First-principles data

At the HSE06@PBE level, GaN (space group P63/mmc) shows a theoretical lowest direct bandgap of 2.426 eV. As measured, GaN (wurtzite, P63mc) has a band gap of 3.51 eV (2 K).
According to HSE06@PBE, SiGe (space group I-4m2) (+3% uniaxial strain along [110], other dimensions held) has a theoretical lowest direct bandgap of 1.004 eV.
At the r²SCAN level, orthorhombic CsAgCl2 shows a theoretical lowest direct bandgap of 3.099 eV.
According to HSE06@PBE, KAgAl2F8 (space group Cmmm) has a theoretical lowest direct bandgap of 5.502 eV.
According to r²SCAN, MgTiS3 (space group P1) (+2.25% shear strain between [100] and [010]) (remark: doubtful: the differences between the cells may be largely numerical noise or rounding) has a theoretical lowest direct bandgap of 0.407 eV.
According to rev-vdW-DF2, GeSc4Te7 (space group P-3m1) has a theoretical lowest direct bandgap of 0.985 eV.
At the PBE0 level, SnGeBi4S8 (space group C2/m) shows a theoretical lowest direct bandgap of 1.731 eV.
According to GLLB-SC, Y2TaNbO8 (space group Immm) has a theoretical lowest direct bandgap of 4.694 eV.